How well do first-principles methods describe 3R β-CuSCN (R3m)?

Highest zone-center phonon (calculated without LO-TO splitting)
- calculated, r²SCAN+D4: 2203 cm⁻¹
- calculated, PET-OMAD-S (machine-learned potential): 2179 cm⁻¹
- calculated, r²SCAN+rVV10: 2197 cm⁻¹
- calculated, DFT-r2SCAN: 2200 cm⁻¹
- calculated, DFT-PBEsol: 2191 cm⁻¹
- expt.: 2173 cm⁻¹ (3-layer polytype, powder, Raman)

Lattice constant a
- calculated, DFT-PBEsol: 3.761 Å
- calculated, DFT-r2SCAN: 3.786 Å
- expt.: 3.857 Å (3-layer polytype, powder X-ray diffraction)
- expt.: 3.856 Å (β, 3R, single crystal, X-ray diffraction)

Band gap
- calculated, LAK: 2.40 eV
- calculated, PBE0: 4.15 eV
- calculated, DFT-PBEsol: 2.08 eV
- calculated, TASK: 2.74 eV
- calculated, DFT-r2SCAN: 2.39 eV
- calculated, B1WC: 3.43 eV
- calculated, DFT-HSE06: 3.40 eV
- calculated, GW (G₀W₀@HSE06): 3.73 eV
- calculated, GW (G₀W₀@PBE): 3.20 eV
- calculated, rev-vdW-DF2: 2.10 eV
- calculated, r²SCANh: 3.20 eV
- calculated, HSEsol: 3.36 eV
- calculated, DFT (LDA): 1.95 eV
- calculated, vdW-DF-cx: 2.12 eV
- expt.: 3.6 eV (beta, hexagonal (rhombohedral), powder, UV-visible absorption)